First-principles data

SnF2 [P41212], +2% equibiaxial strain in (110)
functional: PBE
theoretical minimum direct band gap: 3.805 eV

YbZnS2 [R-3m]
functional: PBE
remark: 4f levels left out
theoretical minimum direct band gap: 2.383 eV

ordered Ge0.7Si0.3 [R3m], under an applied pressure of 1 GPa
functional: PBE0
theoretical minimum direct band gap: 1.718 eV

Tl2N2O3S3 [Pm], at the lattice parameters of Cs2N2O3S3
functional: HSE06@PBE
theoretical minimum direct band gap: 1.814 eV

CsO3Cl [R3m], +1.5% biaxial strain in (11-20), no Poisson relaxation
functional: GW (G₀W₀@PBE)
theoretical minimum direct band gap: 8.794 eV

2H-WS2 [P63/mmc]
functional: optB88-vdW
theoretical minimum direct band gap: 1.746 eV
measured: smallest direct gap = 1.97 eV (roughly, as the A exciton's energy, at an unstated temperature, by spectroscopic ellipsometry, on exfoliated multilayer flakes)

rock-salt CsBr [Fm-3m], under an applied pressure of 3 GPa
functional: GW (G₀W₀@PBE)
theoretical minimum direct band gap: 7.098 eV
measured: CsBr (Pm-3m) at ambient pressure: band gap = 7.3 eV

ordered Hf0.75Zr0.25O2 [I-42m], +1% [001] uniaxial strain
functional: PBEsol
theoretical minimum direct band gap: 4.447 eV

K2Zn6O7 [P42/mnm]
functional: PBEsol
theoretical minimum direct band gap: 0.796 eV

zeta-Nb2O5
functional: PBEsol
theoretical minimum direct band gap: 2.735 eV
measured: Nb2O5 (orthorhombic, Pbam): band gap = 3.5 eV

ordered CdS0.25Se0.25Te0.5 [Pm], -3% equibiaxial strain in (001)
functional: B3PW91
theoretical minimum direct band gap: 1.163 eV

Rb2S3 [Cmc21], -1% equibiaxial strain in (100)
functional: GLLB-SC
theoretical minimum direct band gap: 2.901 eV

CsBrF6 [R-3]
functional: vdW-DF-C09
theoretical minimum direct band gap: 3.683 eV

KNaGeF6 [F-43m], -1% equibiaxial strain in (001)
functional: GW (G₀W₀@PBE)
theoretical minimum direct band gap: 10.41 eV

CsKTe [F-43m]
functional: HSE06@PBE
theoretical minimum direct band gap: 3.020 eV

ordered Si0.5Sn0.5 [P63mc], under an applied pressure of 2 GPa
functional: PBEsol
theoretical minimum direct band gap: 0.397 eV

Rb2AgInF6 [Fm-3m]
functional: GW (G₀W₀@PBEsol)
theoretical minimum direct band gap: 4.375 eV

ordered Mg0.25Zn0.75O [P3m1], -3% [0001] uniaxial strain
functional: HSE06@PBE
theoretical minimum direct band gap: 2.947 eV
measured: Mg0.25Zn0.75O (alloy, wurtzite, P63mc): band gap = 3.8 eV (film, 300 K, optical absorption)

delafossite CuInO2, +2.25% biaxial strain in (0001), no Poisson relaxation
functional: LDA
remark: doubtful: the gap is so narrow that the bands may be crossed or inverted
theoretical minimum direct band gap: 0.373 eV

ordered Ba0.5Sr0.5Zr0.5Hf0.5O3 [Pmmm]
functional: PBE
theoretical minimum direct band gap: 3.441 eV

KLiH2S2 [P-4m2]
functional: GW (G₀W₀@LDA)
theoretical minimum direct band gap: 5.047 eV

ZnBi2Te4, 2D sheet, +3.6% in-plane biaxial strain
functional: HSE06@PBE
theoretical minimum direct band gap: 1.313 eV

Bi2SbTe3 [P3m1]
functional: HSE06
remark: doubtful: the gap is so narrow that the bands may be crossed or inverted
theoretical minimum direct band gap: 0.172 eV

ordered WS0.75Se1.25 [P3m1]
functional: LDA
theoretical minimum direct band gap: 1.299 eV